{"formula": "BaCaAl4Si4O16", "sg": "P-1", "xc": "r²SCAN", "atomic volume [A^3/atom]": 14}
{"formula": "HfPt6Ag", "sg": "#123", "xc": "r²SCAN", "D_calc [g/cm³]": 19.06, "energy above the convex hull of competing phases [meV/atom]": 15, "density of states at the Fermi level [per eV per atom]": 0.97}
{"formula": "9R-SiC", "case": "ion: Cu, by: interstitial, directions: 1", "xc": "a search for hops corrected in HSE06 (with a learned potential, which alone relaxed some or all structures)", "Em (Cu_i, lowest-barrier path, HSE06) [eV]": 1.65}
{"formula": "LiTa4B5", "sg": "#63", "xc": "r²SCAN", "bulk elastic modulus [GPa]": 221}
{"formula": "GaZr4P2Se4", "sg": "#10", "xc": "r²SCAN", "D_calc [g/cm³]": 5.44, "energy above the convex hull of competing phases [meV/atom]": 38, "cohesive energy (E_coh) [eV atom⁻¹]": 5.27, "density of states at the Fermi level [per eV per atom]": 0.38}
{"formula": "Ba12MoSn4P11", "sg": "#1", "xc": "r²SCANh", "calculated band gap [eV]": 0.8}
{"formula": "Th13O14Te12", "sg": "#164", "xc": "r²SCAN+rVV10", "shear modulus μ [GPa]": 24, "tensile modulus [GPa]": 61}
{"formula": "CsNiO2", "sg": "#122", "xc": "r²SCAN+U", "D_calc [g/cm³]": 5.27, "energy above the convex hull of competing phases [meV/atom]": 79}
{"formula": "VCo3Si6", "sg": "#116", "xc": "HSE06", "calculated band gap [eV]": 0.0}
{"formula": "CaN4", "sg": "I41/amd", "xc": "r²SCAN+rVV10, for its lowest face", "E_surf [J/m2]": 0.34, "work function [eV]": 2.31}
{"formula": "Bi2Mo5O18", "sg": "#5", "xc": "r²SCAN+rVV10", "magnetic moment [Bohr magnetons per atom]": 0.0}
{"formula": "Zr6Fe9Al2Si", "sg": "P63/mcm", "xc": "r²SCAN", "E_form [eV atom⁻¹]": -0.4}
{"formula": "Y3W2SbO12", "sg": "#3", "xc": "DD-r²SCANH with spin-orbit coupling", "calculated band gap [eV]": 3.2}
{"formula": "KTl3Cl4", "sg": "#229", "xc": "r²SCAN+rVV10", "magnetic moment [Bohr magnetons per atom]": 0.0}
{"formula": "CsPtGa4Sn2", "sg": "#123", "xc": "r²SCAN+rVV10", "D_calc [g/cm³]": 7.51, "cohesive energy (E_coh) [eV atom⁻¹]": 3.51, "density of states at the Fermi level [per eV per atom]": 0.468}
{"formula": "FeSbSe", "sg": "P21/c", "case": "(11-1) surface, no spin", "xc": "r²SCAN+rVV10", "specific surface energy [J/m2]": 1.4}
{"formula": "DyH2Cl (0001)", "sg": "#164", "xc": "r²SCAN+rVV10", "remark": "4f levels left out", "ionization potential [eV]": 5.4}
{"formula": "BaSrPt", "sg": "R-3m", "case": "(0001) surface, another cut", "xc": "r²SCAN+rVV10", "work function [eV]": 2.9}
{"formula": "PbInTeI", "sg": "C2/m", "case": "(101) surface", "xc": "r²SCAN+rVV10", "specific surface energy [J/m2]": 0.3}
{"formula": "pyrite-type IrTe2", "xc": "r²SCAN+rVV10", "bulk elastic modulus [GPa]": 126, "measured": "bulk modulus 126 GPa (powder)"}
{"formula": "FePt", "sg": "#141", "xc": "r²SCAN", "magnetic moment [Bohr magnetons per atom]": 1.8, "measured": "FePt (L1_0, P4/mmm): saturation moment per atom 1.7 μB (approximate value, magnetometry)"}
{"formula": "Ni2PtSi6", "sg": "#71", "xc": "LDA", "shear modulus μ [GPa]": 41, "tensile modulus [GPa]": 113}
{"formula": "Fe5Ge2B", "sg": "#140", "xc": "r²SCAN", "D_calc [g/cm³]": 7.96, "energy above the convex hull of competing phases [meV/atom]": 115, "cohesive energy (E_coh) [eV atom⁻¹]": 4.67, "density of states at the Fermi level [per eV per atom]": 0.65}
{"formula": "BaMn6O12", "sg": "#12", "xc": "r²SCAN+U", "bulk elastic modulus [GPa]": 142}
{"formula": "Fe3Co4Al", "sg": "Im-3m", "xc": "r²SCAN", "shear modulus μ [GPa]": 121, "tensile modulus [GPa]": 302}
{"formula": "PbFe7(SO4)8(OH)7·H2O", "sg": "P1", "xc": "r²SCAN+U+rVV10", "shear modulus μ [GPa]": 35, "tensile modulus [GPa]": 90}
{"formula": "LiIn5Se8", "sg": "#216", "xc": "r²SCAN+rVV10", "shear modulus μ [GPa]": 17, "tensile modulus [GPa]": 47}
{"formula": "Ca2ZrO4", "sg": "#26", "xc": "r²SCAN", "D_calc [g/cm³]": 4.25, "energy above the convex hull of competing phases [meV/atom]": 51, "cohesive energy (E_coh) [eV atom⁻¹]": 6.47}
{"formula": "Ge2S3", "sg": "#162", "xc": "DD-r²SCANH with spin-orbit coupling", "calculated band gap [eV]": 3.4}
{"formula": "Ag4SbTe", "sg": "#160", "xc": "r²SCAN+rVV10", "bulk elastic modulus [GPa]": 48}
{"formula": "Nd3MgAlS7", "sg": "P63", "case": "P on S's site", "xc": "r²SCAN, against HSE06's band edges", "remark": "4f levels left out", "EC − ED [eV]": 2.28, "depth of the impurity acceptor level above the top of the valence band [eV]": 1.18, "deepest defect level measured from the nearest band edge [eV]": 1.18}
{"formula": "Na3CdOF3", "sg": "#123", "xc": "HSE06", "calculated band gap [eV]": 2.2}